r²SCAN run on cubic AlNiCoSi (F-43m, #216) finished: mass per unit volume = 6.50 g cm⁻³, formation energy ΔE_cp relative to the most competing phases = 106 meV/atom, energy of cohesion = 4.88 eV per atom, density of states at the Fermi energy = 0.47 per eV per atom
the study of a defect (r²SCAN, against HSE06's band edges) run on tetragonal Mg4As2Te (I-4m2, #119), H interstitial (H_{i}) finished: E_form (mid-gap Fermi level, growth conditions favoring the defect) = 1.40 eV
r²SCAN run on X1 phase Y2SiO5 finished: magnetic moment = 0.00 μB/atom
the study of a defect (r²SCAN+rVV10, against HSE06's band edges, with one trapped carrier's self-interaction removed) run on trigonal TaTiAg3S6 (P3, #143), Cl-on-S substitution (ClS) finished: E_form (mid-gap Fermi level, growth conditions favoring the defect) = 0.14 eV
r²SCAN run on triclinic Al8CO4N4 (P1, #1) finished: E_form = -2.08 eV per atom
r²SCAN+U run on orthorhombic VFeLiO4 (Cmcm, #63) finished: theoretical direct gap E_g^dir = 2.00 eV
r²SCAN+rVV10 run on orthorhombic GaK3Sb2 (Ibam, #72) finished: E_form = -0.53 eV per atom
r²SCANh run on trigonal RuSi15C16 (P3m1, #156) finished: theoretical band gap including spin-orbit coupling = 1.54 eV, mass per unit volume = 3.55 g cm⁻³, formation energy ΔE_cp relative to the most competing phases = 139 meV/atom
r²SCAN+rVV10 run on orthorhombic Be2TeSe (Cmmm, #65), (110) face finished: ionisation energy = 5.63 eV
r²SCAN+U run on trigonal Au6Co5CuO12 (P-31m, #162) finished: shear elastic modulus = 69 GPa, Young's modulus = 187 GPa
r²SCAN run on triclinic Al2GeO5 (P-1, #2) finished: mean atomic volume = 9.0 Å³ per atom
HSE run on yttrium gallium garnet (Ga5Y3O12) finished: mean atomic volume = 11.6 Å³ per atom [measured: volume = 11.55 Å³/atom (diffraction)]
r²SCAN+rVV10 run on orthorhombic Zn3CdS4 (Pmn21, #31), (210) face finished: ionisation energy = 6.21 eV
the study of doping limits (r²SCAN+rVV10, against HSE06's band edges) run on triclinic In2BeMg5Li2Te10 (P1, #1) finished: p-type Fermi-level pinning energy above the valence-band maximum = 1.01 eV, E_C − E_F at the n-type doping limit = 1.01 eV, lesser of the p-type doping limit above E_V and the n-type doping limit below E_C = 1.01 eV
r²SCAN run on La3Ga3Mo2O12 (P1) finished: mean atomic volume = 12.3 Å³ per atom
GGA-PBEsol run on orthorhombic Al5Ti2Ge (Cmmm, #65) finished: mean atomic volume = 15.4 Å³ per atom
r²SCAN, for its lowest face run on CsBa2La4Al3Ti2Ta2O22 (P21/c) finished: surface formation energy per unit area = 0.29 J/m^2, ionisation potential (IP) of the facet = 3.64 eV
r²SCAN run on WMo2Se6 (Cmcm), (001) surface finished: E_surf = 0.04 J/m^2
HSE run on tetragonal TiBeCu2Te4 (P-42m, #111) finished: theoretical direct gap E_g^dir = 1.88 eV, theoretical band gap including spin-orbit coupling = 1.72 eV, mass per unit volume = 5.49 g cm⁻³, formation energy ΔE_cp relative to the most competing phases = 1 meV/atom
r²SCAN+U run on 2H-NiBaO3 (P63/mmc, #194) finished: theoretical direct gap E_g^dir = 2.00 eV, theoretical band gap including spin-orbit coupling = 1.94 eV
r²SCAN+rVV10 run on tetragonal Ni5Sr2KGe5 (P4/mmm, #123) finished: magnetic moment = 0.00 μB/atom
r²SCAN+rVV10 run on tetragonal Sn2Mg7Na2As8 (P-4m2, #115) finished: B_0 = 48 GPa
r²SCAN+rVV10 run on triclinic W3SeF16 (P-1, #2) finished: E_form = -2.73 eV per atom
HSE run on NaSb(PO4)2 (C2/m) finished: theoretical VBM–CBM gap = 4.55 eV
r²SCAN+rVV10 run on tetragonal Ti2Ba17Cs2O20 (P4mm, #99) finished: mass per unit volume = 4.89 g cm⁻³, energy of cohesion = 5.35 eV per atom
r²SCAN run on monoclinic Zn6La12CsGe5AsO13 (P21/m, #11) finished: mean atomic volume = 19.8 Å³ per atom
r²SCAN run on orthorhombic Pt2Ni5Ge (Immm, #71) finished: E_form = -0.15 eV per atom
r²SCAN run on orthorhombic NbTaN3 (Pmmn, #59) finished: B_0 = 342 GPa
HSE run on monoclinic Ga3NdCaO7 (P21, #4) (remark: 4f levels left out) finished: theoretical direct gap E_g^dir = 4.94 eV
RPBE run on tetragonal Sc4O5 (I4/m, #87), (001) face finished: DFT (RPBE) adsorption energy for H* = -0.44 eV
r²SCAN run on Heusler Co2FeGe (Fm-3m) finished: theoretical VBM–CBM gap = 0.00 eV
r²SCAN run on orthorhombic Ni2FeTe (Amm2, #38) finished: mean surface energy of the equilibrium morphology = 0.46 J/m^2, fractional area of the dominant set of symmetry-equivalent faces on the Wulff polyhedron = 73 %, elongation of the Wulff shape = 1.02